Simulation summary

| Formula | Symmetry | Case | Theory | Remark | ω_max(Γ) [cm-1] | measured |
|---|---|---|---|---|---|---|
| LiZnPS4 (lithium zinc thiophosphate) | I-4, tetragonal | -1.5% isotropic strain within the (001) plane | DFT (PBEsol) | without LO-TO splitting | 542 | - |
| AgCuS (silver copper sulfide) | Cmcm, orthorhombic | - | DFT (r2SCAN) | without LO-TO splitting | 302 | - |
| Al2ScIn3N6 | P31m, trigonal | - | DFT (PBE) | without LO-TO splitting | 664 | - |
| ordered W0.5Mo0.5S2 | - | nanosheet, biaxial in-plane strain ε = -1% | Stillinger-Weber (force field) | without LO-TO splitting | 498 | - |
| LaPtSb | P-6m2 | - | DFT (r2SCAN) | without LO-TO splitting | 184 | - |
| Al3PBiSb | P3m1 | - | DFT (PBEsol) | without LO-TO splitting | 416 | - |
| ordered PdGe0.25Si0.75 | R3, rhombohedral | - | MACE-MPA-0 (machine-learned potential) | without LO-TO splitting | 230 | - |
| YAlO3 (yttrium orthoaluminate) | Pnma, orthorhombic | - | DFT (r2SCAN) | without LO-TO splitting | 737 | - |
| ordered Mg0.25Hg0.75S0.5Se0.5 | Amm2, orthorhombic | - | SevenNet-0 (machine-learned potential) | without LO-TO splitting | 279 | - |
| ordered CuIn0.5Al0.5O2 | P-3m1, trigonal | - | SevenNet-l3i5 (machine-learned potential) | without LO-TO splitting | 741 | - |
| hcp silver | - | -1.5% isotropic strain within the (0001) plane | PBE+D3(BJ) | without LO-TO splitting | 184 | - |
| Cu2HgBr4 | I-42m | - | GFN1-xTB (tight binding) | without LO-TO splitting | 182 | - |
| V6CN2 | P312 | - | SevenNet-0 (machine-learned potential) | without LO-TO splitting | 571 | - |
| ThO2 | Fm-3m | - | PBEsol+D3(BJ)-ATM | without LO-TO splitting | 459 | highest zone-centre phonon = 466 cm⁻¹ (by Raman spectroscopy, on a single crystal) |
| VHfN2 | P-6m2, hexagonal | - | PET-OMAD-S (machine-learned potential) | without LO-TO splitting | 677 | - |
| ordered InP0.75Sb0.25 | R3m, rhombohedral | - | GFN1-xTB (tight binding) | without LO-TO splitting | 337 | - |
| VN (vanadium nitride) | P6_3/mmc, hexagonal | - | GFN1-xTB (tight binding) | without LO-TO splitting | 455 | - |
| InGaP2 | P3m1 | - | RPBE | without LO-TO splitting | 334 | InGaP2 (alloy, F-43m): highest zone-centre phonon = 372 cm⁻¹ (infrared transmission) |
| TiScRbO4 | I4mm, tetragonal | - | MACE-MPA-0 (machine-learned potential) | without LO-TO splitting | 886 | - |
| Cd4SnSiO8 | F-43m | - | SevenNet-0+D3(BJ) (machine-learned potential) | without LO-TO splitting | 749 | - |
| AlGa2Sb3 | I-4m2, tetragonal | -1% isotropic strain within the (001) plane | MACE-MPA-0 (machine-learned potential) | without LO-TO splitting | 293 | - |
| Ni8CoFe2Pd | P4/mmm, tetragonal | - | MACE-MPA-0 (machine-learned potential) | without LO-TO splitting | 256 | - |
| W2S3Se | P3m1 | +1.2% biaxial strain in the (0001) plane | PBE+D3(BJ) | without LO-TO splitting | 424 | - |
| hcp aluminum | P6_3/mmc, hexagonal | shear strain of +4.5% between the [1-100] and [11-20] directions | PET-OMAD-S (machine-learned potential) | without LO-TO splitting | 319 | - |
| FeS2 (iron disulfide) | Pnnm, orthorhombic | using the FeSe2 cell parameters | DFT (PBEsol) | without LO-TO splitting | 354 | unstrained FeS2 (pyrite, cubic, Pa-3): highest zone-centre phonon = 430 cm⁻¹ (single crystal, 300 K, micro-Raman) |
| Pt3CoFe3 | Cm, monoclinic | - | PET-OMat-S (machine-learned potential) | without LO-TO splitting | 243 | - |
| Mn2SSe | R-3m | +4.5% biaxial strain in the (0001) plane | SevenNet-0 (machine-learned potential) | without LO-TO splitting | 229 | - |
| LuWAs3 | R-3c | - | PET-MAD-S 1.6 (machine-learned potential) | without LO-TO splitting | 276 | - |
| ZrNCl (zirconium nitride chloride) | - | nanosheet, uniaxially strained in-plane by +0.75%, normal to a shortest lattice vector | SevenNet-0 (machine-learned potential) | without LO-TO splitting | 530 | - |
| ordered Y3Sc0.5Ga0.5N4 | C2/m, monoclinic | - | PET-OMat-S+D3(BJ) (machine-learned potential) | without LO-TO splitting | 588 | - |
| TiPbO2Se | P4/mmm, tetragonal | using the PbTiO2S cell parameters | DFT (r2SCAN) | without LO-TO splitting | 390 | - |
| In3P2As | P3m1, trigonal | +1.5% (0001) biaxial strain, out-of-plane dimension fixed | GFN1-xTB (tight binding) | without LO-TO splitting | 324 | - |